Simulation summary

DFT-r2SCAN run on tetragonal CaRhBi2 in P4/nmm finished: mean atomic volume = 25.7 A^3/atom
DFT-PBEsol run on monoclinic Be2Sn2PAs3 in C2 finished: mean atomic volume = 21.3 A^3/atom
MACE-MPA-0 (machine-learned potential) run on orthorhombic Zr3Pt2NiGe3 in Imm2 finished: mean atomic volume = 19.0 A^3/atom
DFT-HSE06 run on hexagonal barium oxide (BaO) in P6_3/mmc finished: mean atomic volume = 24.7 A^3/atom
r2SCAN+D3(BJ) run on Mo2S3Te in P2/m finished: mean atomic volume = 19.7 A^3/atom
EAM (force field) run on Zr2Al3 in P4/m finished: mean atomic volume = 20.1 A^3/atom
DFT-PBEsol run on BaSrSnGe in C2 finished: mean atomic volume = 33.0 A^3/atom
DFT-PBEsol run on NiAs-type titanium monoselenide in P6_3/mmc finished: mean atomic volume = 16.5 A^3/atom [experimental value: volume 17.06 Å³/atom (diffraction)]
PET-OMat-S (machine-learned potential) run on monoclinic Co2Pt in C2/m finished: mean atomic volume = 12.6 A^3/atom
r2SCAN+rVV10 run on monoclinic Ca3SnGe5P6 in Cm finished: mean atomic volume = 21.1 A^3/atom
DFT-r2SCAN run on rhombohedral Ta3W5 in R32 finished: mean atomic volume = 16.9 A^3/atom
DFT-r2SCAN run on Sc12Ir2TeSe3 in P-6 finished: mean atomic volume = 20.7 A^3/atom
DFT-PBEsol run on monoclinic TiTa2Nb6 in C2/m finished: mean atomic volume = 17.4 A^3/atom
DFT-PBEsol run on tetragonal Hf2PdCu2 in P4/mbm finished: mean atomic volume = 15.9 A^3/atom
DFT-r2SCAN run on tetragonal CaRh2Si2 in I4/mmm finished: mean atomic volume = 16.6 A^3/atom
SevenNet-0 (machine-learned potential) run on Ti3SnO8 in P2 finished: mean atomic volume = 11.0 A^3/atom